Simulation summary

LiBa2ZrN3 (space group P4/nmm) (no spin) was studied in r2SCAN, where its calculated VBM–CBM gap equals 0.5 eV.
IrTe₂I (space group P2₁/c) was studied in r2SCAN+D4, where its volume per atom equals 29 Å³/atom.
Within r2SCAN, OsBe2 (space group P-62m) is found to have a formation energy of 0.1 eV/atom.
lithium fluoride (space group P6̄m2) was studied in r2SCAN, where its net magnetic moment μ equals 0.0 μ_B/atom.
Within PBE, EuSn3 (space group Pm-3m) is found to have a max. atomic moment of 6.77 μB, a μ_0M_s of 0.00 T, an unsigned degree of spin polarisation at E_F of 0.0 % and an energy by which FM order is favored over the best competing order of -28 meV per magnetic atom.
Sr3Ca3P4 (space group P3m1) (gap: HSE06, wavelength: 589, thickness: 500) was studied in r2SCAN, where its calculated Kane parameter E_p for the transition across the lowest direct bandgap equals 0.25 eV.
LiBaBi (space group P6̄2m) was studied in r2SCAN+rVV10, where its formation energy equals -1.0 eV/atom.
Within PBE, gamma-silver tungstate (space group Fd3̄m) is found to have a calculated minimum direct band gap of 1.64 eV. Experiment gives it a band gap of 3.21 eV (powder, diffuse reflectance).
Within r2SCAN linear response, RbMnP (space group P4/nmm) is found to have a spin-wave bandwidth (linear response) of 136 meV and a Weiss constant θ from linear-response J_ij of -2277 K.
Within r2SCAN, K2CoMnS4 (space group C222) is found to have a theoretical density of 2.96 g/cc, a decomposition energy (negative if stable) of 83 meV atom⁻¹, a cohesive energy of the solid of 3.62 eV/atom and a density of states at the Fermi level of 0.27 per eV per atom.
Within r2SCAN+U, Ni₂F₅ (space group C2/c) is found to have a maximum spin polarization of the current over all directions of 0.0 %, a maximum altermagnetic splitting ΔE_max of 0.00 eV, a mean altermagnetic band splitting of 0.000 eV and an energy gain of the most stable altermagnetic configuration over the lowest non-altermagnetic one of -6.2 meV per magnetic atom.
Within r2SCAN, Cs2H17 (space group P3) (no spin) is found to have a formation energy of 0.0 eV/atom.
Hf₂AlH (space group I4/mcm) was studied in r2SCAN, where its formation energy equals -0.5 eV/atom.
Within r2SCAN+rVV10, thallium(III) selenide (space group Cmc2₁) (no spin) is found to have a volume per atom of 29 Å³/atom.
Within r2SCAN, cubic ZrPt₃ is found to have a G of 111 GPa and an E of 288 GPa.
Within HSE06, NaTa₂O₄Cl₃ (space group I4/mmm) is found to have a calculated minimum direct band gap of 4.63 eV.